DFT results

Within GGA-PBE, HfTi3AlN3 in P-3m1 (+1% uniaxial strain along [0001]) is found to have a volume of 12.1 Å³/atom.

Within GGA-PBEsol, rubidium hexaiodotellurate in Fm3̄m is found to have a volume of 42.5 Å³/atom.

Within rev-vdW-DF2, MgSnO₂ in P4/nmm is found to have a volume of 17.4 Å³/atom.

Within PET-OMat-S (machine-learned potential), TiW₂ in I4/mmm is found to have a volume of 16.2 Å³/atom.

HMnSe₂ in Cmcm was studied in GGA-PBEsol, where its volume equals 17.1 Å³/atom.

Within GGA-PBEsol, TaSbSe₅ in I4mm is found to have a volume of 44.6 Å³/atom.

Mg₁₇CoAl₁₁ in Cm was studied in GGA-PBE, where its volume equals 19.6 Å³/atom.

Co₅Ni₃Ge₄ in Pmm2 was studied in SevenNet-l3i5 (machine-learned potential) (remark: doubtful: it relaxed to a cell whose proportions differ from the given one's by over 8%), where its volume equals 11.8 Å³/atom.

NiSbSe4 in P2/m (+0.75% biaxial strain in the (001) plane) was studied in GGA-PBEsol, where its volume equals 20.9 Å³/atom.

Within GGA-PBEsol, cobalt(II,III) oxide in Fd3̄m (remark: not the ground state) is found to have a volume of 9.1 Å³/atom. Measurements on it find a volume of 9.43 Å³/atom (301 K, diffraction).

ordered GaTe₀.₅Se₀.₅ in P6̄m2 (uniaxial [112̄0] strain of -2%) was studied in PBE+D3(BJ), where its volume equals 26.9 Å³/atom.

Within rev-vdW-DF2, HfPtSi in F4̄3m (uniaxial [001] strain of +2%) is found to have a volume of 18.8 Å³/atom. As measured, unstrained HfPtSi (Pnma) has a volume of 15.91 Å³/atom (diffraction).

Ca₂ScTaO₆ in P4/mmm was studied in GGA-PBE, where its volume equals 13.1 Å³/atom.

Within PBE+D3(BJ), bismuth selenoiodide in Pnma (uniaxial [010] strain of -0.8%) is found to have a volume of 31.8 Å³/atom. Measurements on unstrained BiSeI (Pnma) find a volume of 32.34 Å³/atom (293 K, diffraction).

Within LDA, CdCu in Amm2 is found to have a volume of 16.1 Å³/atom.

FeCoW2O8 in P2 (+1% biaxial strain in the (001) plane) was studied in MACE-MPA-0 (machine-learned potential), where its volume equals 12.0 Å³/atom.

Within PBE+D3(BJ), Mo₃ReS₈ in Pmm2 (uniaxial [001] strain of +1%) is found to have a volume of 17.3 Å³/atom.

Within GGA-PBE, rhombohedral lanthanum aluminate is found to have a volume of 11.2 Å³/atom. Measurements on it find a volume of 10.85 Å³/atom (diffraction).

Ag₂SnPbI₆ in P4/m was studied in GGA-PBE, where its volume equals 43.7 Å³/atom.

Within LDA, AlB2-type hafnium diboride (uniaxial [0001] strain of -1.6%) is found to have a volume of 9.4 Å³/atom. Experimentally, unstrained HfB2 (P6/mmm) has a volume of 9.90 Å³/atom (diffraction).

21R-silicon carbide ((112̄0)-plane biaxial strain: +1.5%) was studied in LDA, where its volume equals 10.5 Å³/atom. In experiments on unstrained SiC (P3m1), the volume is 10.33 Å³/atom (diffraction).

wurtzite BAs in P63mc (+1% biaxial strain in the (0001) plane) was studied in GFN1-xTB (tight binding), where its volume equals 13.3 Å³/atom. As measured, unstrained BAs (F-43m) has a volume of 13.63 Å³/atom (diffraction).

Pb₂SrIrO₆ in Fm3̄m (P = 6 GPa) was studied in LDA, where its volume equals 13.9 Å³/atom.

Within GGA-PBE, ZrSn3S8 in R-3m (+1.6% uniaxial strain along [0001]) is found to have a volume of 24.7 Å³/atom.

Within PET-OMat-S (machine-learned potential), thallium bismuth sulfide in R3̄m is found to have a volume of 27.7 Å³/atom. Experiment gives TlBiS2 (R-3m) a volume of 26.59 Å³/atom (295 K, diffraction).

Within GGA-PBEsol, NbWAsP3 in Cm (+1.2% biaxial strain in the (001) plane) is found to have a volume of 15.7 Å³/atom.

HfZr₂TiN₄ in C2/m (uniaxial [001] strain of +2%) was studied in PET-MAD-S 1.6 (machine-learned potential), where its volume equals 11.5 Å³/atom.

Hf4ZrCN4 in R3m was studied in PET-OMat-S (machine-learned potential), where its volume equals 11.9 Å³/atom.

MnFe2Ni9 in P-3m1 (-0.75% uniaxial strain along [1-100]) was studied in GGA-PBEsol, where its volume equals 10.6 Å³/atom.

Nb₂AlNi in Pmm2 (P = 8 GPa) was studied in GGA-PBEsol, where its volume equals 14.5 Å³/atom.

Within r²SCAN, hcp Al in P63/mmc is found to have a volume of 16.0 Å³/atom. Measurements on Al (Fm-3m) find a volume of 16.41 Å³/atom (diffraction).

WV₃SeTe₇ in Pm ((001)-plane biaxial strain: +1%) was studied in rev-vdW-DF2, where its volume equals 24.2 Å³/atom.